Crystal	Space group	Case	expt.	Functional	Cell volume per atom [Å3/atom]
TiNbTa2Si8	No. 21	(1,1) superlattice	-	DFT (PBE)	14.6
In3Ga3P2As2Sb2	No. 25	(1,1) superlattice	-	DFT (PBEsol)	26.3
SbTe4	No. 124	-	-	DFT (PBE)	33.9
Ba4BiSb	No. 107	(1,1) superlattice	-	WC	41.7
W2S3Se	No. 156	-	-	PET-OMat-S+D3(BJ) (machine-learned potential)	18.2
MgCdGe2As4	I-4	1 + 1 superlattice	-	MACE-MPA-0 (machine-learned potential)	26.0
AlInGa2As4	No. 115	(1,1) superlattice	-	DFT (PBEsol)	24.1
FeB	No. 62	-	volume = 8.23 Å³/atom (300 K, diffraction)	MACE-MPA-0 (machine-learned potential)	7.8